First-principles data

LaAlSi2 (space group P-3m1)
functional: DFT-PBEsol
basal-plane ρe-ph at 300 K: 18.36 μΩ cm
c-axis electron-phonon resistivity at 300 K: 117.8 μΩ cm
λe-ph: 0.322
average distance an electron travels between collisions at 300 K: 9.916 nm

Al3NP2 (space group P-4m2)
functional: DFT-PBEsol
lowest optical-branch frequency at the BZ center (negative for an imaginary mode): 91.48 cm⁻¹
mean κ_lat (T = 300 K): 26.25 W/m-K
phonon thermal conductivity κph in the plane normal to c at 300 K: 30.85 W/m-K
c-axis phonon thermal conductivity κph at T = 300 K: 17.04 W/m-K
direction-averaged lattice contribution to the thermal conductivity at 300 K with every element isotopically pure: 26.25 W/m-K

HfPdGeSi (space group Pmn21), on the lattice of TiPdGeSi
functional: DFT-r2SCAN
density of states N(E) averaged over approximately EF ± 0.2 eV: 0.342 states/eV per atom

Sn4SiGe5 (space group Imm2), (010) in-plane biaxial strain of -1%
functional: DFT-HSE06
energy relative to the unstrained structure: 2.314 meV per atom
mean biaxial stress (tension positive): -1.373 GPa

LiCa2AgCl6 (space group R3)
functional: DFT-PBEsol
lowest optical-branch frequency at the BZ center (negative for an imaginary mode): 52.01 cm⁻¹
average electronic part of the relative permittivity: 3.226
directionally averaged long-wavelength refractive index: 1.796
ne − no: -0.006

BaIn2O4 (space group Fd-3m), 4.5 GPa
functional: DFT-r2SCAN
lowest optical-branch frequency at the BZ center (negative for an imaginary mode): 95.62 cm⁻¹
average electronic part of the relative permittivity: 3.989
directionally averaged long-wavelength refractive index: 1.997
ne − no: 0.000

Sc2Zr2FeRuCo2 (space group I4mm)
functional: HISS
calculated electronic band gap: 0.00 eV

BaIrNiAu (space group R3m)
functional: HSE12+SOC
calculated electronic band gap: 0.00 eV

VRh (space group Pmma)
functional: HSE03
density of states N(E) averaged over approximately EF ± 0.2 eV: 0.895 states/eV per atom
Fermi velocity averaged over the Fermi surface: 3.770 10⁵ m/s

InAlSe3 (space group C2/m)
functional: HSE06+D3(BJ)
enthalpy of formation: -0.71 eV per atom

Mg4SSeTe2 (space group Amm2)
functional: r2SCAN50
calculated electronic band gap: 4.96 eV

HfTeHBr (space group R3m)
functional: vdW-DF3-opt1
effective mass of electrons: 0.48 m0

CdHfN2 (space group I-42d)
functional: DFT-PBEsol
shear modulus (VRH average): 40.75 GPa
aggregate Young's modulus Y (VRH): 111.3 GPa
elastic constant C11: 170.6 GPa
elastic constant C12: 116.5 GPa
elastic constant C13: 122.9 GPa

HfSnSe3S (space group Cm)
functional: PBEsol0
calculated electronic band gap: 1.85 eV

RbCsZn2As2 (space group P-3m1)
functional: PET-MAD-S 1.6 (machine-learned potential)
average volume per atom: 29.5 Å^3/atom

CaLaZn3In (space group P3m1)
functional: vdW-DF2
average volume per atom: 26.3 Å^3/atom

ScInN2 (space group P4/nmm)
functional: M06-SX
calculated Eg^dir: 1.986 eV

ZnGa2Se2Te2 (space group P1)
functional: DFT (LDA)
enthalpy of formation: -0.48 eV per atom

CsMg4P3 (space group P4/mmm)
functional: DFT-PBEsol
remark: doubtful
effective mass of electrons: 0.34 m0

CdGeP2 chalcopyrite, (110) in-plane biaxial strain of -3%
functional: DFT-r2SCAN
energy relative to the unstrained structure: 18.39 meV per atom
mean biaxial stress (tension positive): -4.421 GPa

OsSi4P4 (space group P1)
functional: DFT-r2SCAN
remark: without LO-TO splitting
highest phonon wavenumber at q = 0 (without LO–TO splitting): 529 cm⁻¹

Mo6SnPt (space group Pm-3)
functional: r2SCAN-L
enthalpy of formation: -0.01 eV per atom

tetragonal LaVO4, 4.5 GPa
functional: TPSS
average volume per atom: 14.9 Å^3/atom
expt.: LaVO4 (P21/c) at ambient pressure: volume = 13.90 Å³/atom (293 K, diffraction)

Au7Sn (space group Fm-3m)
functional: r2SCAN+SOC
average volume per atom: 18.0 Å^3/atom